Calculated properties

Mg3HgTe4 (Pm) was studied in r2SCAN+rVV10, where its calculated minimum direct energy gap equals 1.512 eV.
ordered Ga$_{0.8}$Al$_{0.2}$N (I-4m2) was studied in HSE, where its calculated minimum direct energy gap equals 3.457 eV. As measured, Ga0.8Al0.2N (alloy, wurtzite, P63mc) has a band gap of 3.88 eV (film, 295 K, optical transmission).
monoclinic barium bismuthate (C2/m) was studied in HSE, where its calculated minimum direct energy gap equals 2.031 eV.
Within GGA-PBEsol, Cs$_{2}$AgBr (P4/mmm) (in the Cs$_{2}$AgI lattice) is found to have a calculated minimum direct energy gap of 1.600 eV.
Within r²SCAN, ordered Au$_{2}$ZrSe$_{1.5}$S$_{1.5}$ (Cm) is found to have a calculated minimum direct energy gap of 0.602 eV.
MgHfIrAl (F-43m) was studied in DD-r2SCANH, where its calculated minimum direct energy gap equals 1.937 eV.
Within HSE, Ga$_{4}$BP$_{5}$ (I-4) is found to have a calculated minimum direct energy gap of 2.724 eV.
Within sX-LDA, AlS (aluminum monosulfide) (P6$_{3}$/mmc) is found to have a calculated minimum direct energy gap of 2.745 eV.